DFT results

Compound & Space group & Case & Method & Remark & Result & measured \\
\hline
tetragonal RuFe2Ni & P4/mmm & (110)-oriented surface, 4.2 Å thick layer & PBE & - & surface energy 2.03 J/m2 & - \\
trigonal ordered In0.5Al0.5N & P3m1 & neutral aluminum vacancy, calculated in a cell of 36 atoms & PBEsol & doubtful: the moment doesn't fit the electron count, so bands are partly filled on this k-mesh & computed widest gap near the Fermi level 0.721 eV; computed gap between filled and empty levels 0.000 eV & In0.5Al0.5N (alloy, wurtzite, P63mc): optical gap 2.56 eV (film, sputtered on sapphire, degenerate n-type 10^20-10^21 cm-3, Burstein-Moss shifted) \\
monoclinic OsSbS & P21/c & - & PBEsol & - & computed smallest direct gap 1.312 eV & band gap 1.2 eV (thermal gap, from data above 700 K, resistivity vs temperature) \\
Zn6S3SeTe2 & Pmm2 & neutral H interstitial, 24-atom cell & PBEsol & - & largest shift of a host atom 0.213 Å & - \\
trigonal GeSi4C & P3m1 & arsenic substitutional on germanium, substitution level 1/4 & LDA & - & substitution energy 1.02 eV & - \\
C54 titanium digermanide & Fddd & - & SCAN & - & density of states within about 0.4 eV of the Fermi level 0.358 states/eV per atom & - \\
L12 hafnium trialuminide & Pm-3m & - & PBE & doubtful: it includes the strain energy of another functional's geometry & formation energy -0.36 eV/atom & HfAl3 (I4/mmm): formation enthalpy -148 kJ/mol, or -0.3835 eV/atom (powder, 300 K, high-temperature direct drop calorimetry) \\
Ge2SbAlTe5 & P3m1 & Sn substituting for Al, 1 in 4 & PBEsol & doubtful: it includes the strain energy of another functional's geometry & substitution energy 0.41 eV & - \\
tetragonal EuCo2As2 & I4/mmm & (101)-oriented surface, 7.4 Å thick layer & PBEsol & - & work function 4.49 eV & - \\
hexagonal boron arsenide & P63/mmc & 2D form, 3L & LDA & - & electron affinity 5.02 eV & - \\
SnSi2GeO8 & P-1 & - & PBEsol & - & hole mass (harmonic mean over directions) 1.337 m_e; shear modulus (Hill average) 147.1 GPa; Young's modulus (Hill average) 367.7 GPa; highest zone-centre vibration of the computed cell 842.9 cm⁻¹; energy of mixing from SnSi3O8 and SnGe3O8 in the C2/m structure 1.235 meV/atom; Poisson's ratio (Hill average) 0.250 & - \\
trigonal TiSnS3Se & P3m1 & antimony substitutional on tin, substitution level 1/4 & LDA & - & substitution energy 1.01 eV & - \\